DFT results

TiB (titanium boride) (Pnma, orthorhombic); DFT (LDA); volume 10.2 Å³ per atom [observed: volume = 10.67 Å³/atom (diffraction)]
Al2SiS (I-42d); DFT (LDA); elastic Debye temperature 472.6 K